Ruthenium on the indium site (Ru_In) in InNbO4 (#13) (1 in 4) was studied in HSE12, where its computed widest gap near the Fermi level equals 2.881 eV, its computed gap between filled and empty levels equals 2.881 eV, its net spin moment of the cell equals 1 μB and its largest spin moment on one atom equals 0.741 μB.
Vanadium on the magnesium site (6-fold site) in tetragonal Mg2O4Ti (1 in 8) was studied in DD-PBE0, where its computed widest gap near the Fermi level equals 2.872 eV, its computed gap between filled and empty levels equals 2.735 eV, its net spin moment of the cell equals 3 μB and its largest spin moment on one atom equals 2.237 μB.
Within r2SCAN, N4Ta2Zn (#227) is found to have a computed widest gap near the Fermi level of 0.562 eV and a computed gap between filled and empty levels of 0.562 eV.
Indium on the cadmium site (In_Cd) (next to 1 S and 3 Se) in Cd5MgS2Se4 (#146) (1 in 10) was studied in PBEsol (remark: doubtful: the moment doesn't fit the electron count, so bands are partly filled on this k-mesh), where its computed widest gap near the Fermi level equals 0.791 eV and its computed gap between filled and empty levels equals 0.000 eV.
Within PBEsol, hafnium on the titanium site (Hf_Ti) (6-fold site) in LiO6ScTi2 (#146) (1 in 8) is found to have a computed widest gap near the Fermi level of 3.342 eV and a computed gap between filled and empty levels of 3.342 eV.
SSeTe2Zn4 (#160) was studied in HSE06, where its computed widest gap near the Fermi level equals 1.341 eV and its computed gap between filled and empty levels equals 1.341 eV.
Tin on the germanium site (Sn_Ge) in GeO4Sr2 (#14) (1 in 4) was studied in HSE06, where its computed widest gap near the Fermi level equals 4.876 eV and its computed gap between filled and empty levels equals 4.876 eV.
Experiment gives GaInO3 (β-Ga2O3 type, C2/m) a band gap of 3.3 eV (approximate). hexagonal GaInO3 (#194) was studied in WC, where its computed widest gap near the Fermi level equals 1.528 eV and its computed gap between filled and empty levels equals 1.528 eV.
Within DD-PBE0, barium on the lanthanum site (Ba_La) in AcK2LaS4 (#10) (1 in 4) (remark: doubtful: the run may have ended in a false, metastable or unconverged electronic or spin state) is found to have a computed widest gap near the Fermi level of 3.654 eV, a computed gap between filled and empty levels of 0.000 eV and a largest spin moment on one atom of 0.117 μB.
Carbon on the germanium site (C_Ge) in ordered Ge1.5Si1.5N4 (#174) (1 in 6) was studied in TASK, where its computed widest gap near the Fermi level equals 3.607 eV and its computed gap between filled and empty levels equals 3.607 eV.
A neutral vacant bromine site (Va_Br) in Br4STl6 (#128) (44-atom cell) was studied in HSE06, where its computed widest gap near the Fermi level equals 1.845 eV and its computed gap between filled and empty levels equals 0.000 eV.
Neutral tellurium on the lead site (Te_Pb) (site 4 of 4) in ordered PbS0.125Te0.875 (#2) (32-atom cell) was studied in optB86b-vdW, where its computed widest gap near the Fermi level equals 0.283 eV and its computed gap between filled and empty levels equals 0.283 eV.
Nitrogen on the oxygen site (N_O) (site 1 of 24) in H4K4Mo5O23Se2 (#5) (1 in 46) was studied in PBEsol, where its computed widest gap near the Fermi level equals 1.506 eV and its computed gap between filled and empty levels equals 1.506 eV.
Pb4S3Se2Sn (#44) was studied in HSE06, where its computed widest gap near the Fermi level equals 0.535 eV and its computed gap between filled and empty levels equals 0.535 eV.
Within M11, CsH3Mg (#166) is found to have a computed widest gap near the Fermi level of 9.075 eV and a computed gap between filled and empty levels of 9.075 eV.
A neutral vacant selenium site (Va_Se) (site 6 of 6) in Rb2Se5Si2 (#15) (36-atom cell) was studied in B3PW91, where its computed widest gap near the Fermi level equals 3.748 eV and its computed gap between filled and empty levels equals 3.748 eV.
Cadmium on the zinc site (Cd_Zn) in InPSZn (#160) (1 in 7) was studied in HSE06, where its computed widest gap near the Fermi level equals 1.690 eV and its computed gap between filled and empty levels equals 1.690 eV.
Mg2Co3CuO8 (R3m) was studied in r2SCAN, where its computed widest gap near the Fermi level equals 0.855 eV and its computed gap between filled and empty levels equals 0.067 eV.
A neutral vacant calcium site (Va_Ca) (10-fold site) in As3Ca2Zn2 (#2) (28-atom cell) was studied in HSE06, where its computed widest gap near the Fermi level equals 0.616 eV and its computed gap between filled and empty levels equals 0.000 eV.
Within HISS, a neutral native lead interstitial (Pb_i) in Pb6SSe4Te (#1) (36-atom cell) is found to have a computed widest gap near the Fermi level of 0.490 eV and a computed gap between filled and empty levels of 0.490 eV.
Within DD-RSH-CAM, Cd substituting for Al in ScIn2Al2N5 (Imm2) (1 in 10) (remark: doubtful) is found to have a computed widest gap near the Fermi level of 1.771 eV.
As measured, Ca4IrO6 (R-3c) has an ordered moment of 0.42 μB (for Ir, 4 K, neutron powder diffraction). Ca4IrO6 (#167) was studied in HSE06, where its computed widest gap near the Fermi level equals 2.595 eV and its largest spin moment on one atom equals 0.691 μB.
When undoped O2Si (amorphous, fused silica) is measured, the band gap is 9.0 eV (298 K). Magnesium on the silicon site (Mg_Si) (site 2 of 2) in O2Si (#19) (1 in 16) was studied in DD-RSH-CAM, where its computed widest gap near the Fermi level equals 4.703 eV, its computed gap between filled and empty levels equals 3.958 eV, its net spin moment of the cell equals 2 μB and its largest spin moment on one atom equals 0.734 μB.
Within WC, a neutral vacant lithium site (Va_Li) in LiMnNaS2 (#1) (30-atom cell) is found to have a computed widest gap near the Fermi level of 1.350 eV and a computed gap between filled and empty levels of 0.000 eV.
Bromine on the sulfur site (Br_S) (site 6 of 7) in MgS7SeZn7 (#156) (1 in 21) was studied in r2SCAN+D3(BJ)-ATM, where its computed widest gap near the Fermi level equals 1.860 eV and its computed gap between filled and empty levels equals 0.000 eV.
In the lab, undoped Al2O3 (phase not stated) shows a band gap of 8.7 eV (approximate value). Lead on the aluminum site (Pb_Al) in Rh2O3(II)-type Al2O3 (1 in 16) was studied in LMBJ, where its computed widest gap near the Fermi level equals 3.200 eV and its computed gap between filled and empty levels equals 0.674 eV.
Ge substituting for Te (site 5 of 5) in In7Te10 (R32) (1 in 20) was studied in sX-LDA, where its computed widest gap near the Fermi level equals 0.988 eV and its computed gap between filled and empty levels equals 0.988 eV.
As measured, undoped GeMgP2 (sphalerite, F-43m) has a band gap of 2.0 eV. Within r2SCAN, yttrium on the magnesium site (Y_Mg) in chalcopyrite GeMgP2 (1 in 8) is found to have a computed widest gap near the Fermi level of 1.547 eV and a computed gap between filled and empty levels of 0.000 eV.
In the lab, Ga0.75Al0.25As (alloy, F-43m) shows a band gap of 1.81 eV (film, 300 K, direct, reflectivity). Within MN12-SX, Ga3AlAs4 (P3m1) is found to have a computed widest gap near the Fermi level of 1.417 eV and a computed gap between filled and empty levels of 1.417 eV.
A neutral O vacancy in RbH4VO2F4 (C2/c) (24-atom cell) was studied in HSE06 (remark: doubtful), where its computed widest gap near the Fermi level equals 3.220 eV.
Sb substituting for P (site 2 of 4) in Ga3Al4P4As3 (R3m) (1 in 12) was studied in r2SCANh, where its computed widest gap near the Fermi level equals 2.081 eV and its computed gap between filled and empty levels equals 2.081 eV.
Within HSE06, PdF4 (Fdd2) is found to have a computed widest gap near the Fermi level of 3.084 eV and a computed gap between filled and empty levels of 3.084 eV.